Simulation summary

With r²SCAN, we obtain for layered perovskite strontium orthotitanate (+1.2% shear strain between [110] and [001]) an ε(0) of 59. When unstrained Sr2TiO4 (I4/mmm) is measured, the static permittivity is 42 (polycrystal, microwave dielectric measurement).
With r²SCAN, we obtain for SrSe3 (Pc) (remark: doubtful) an ε(0) of 11.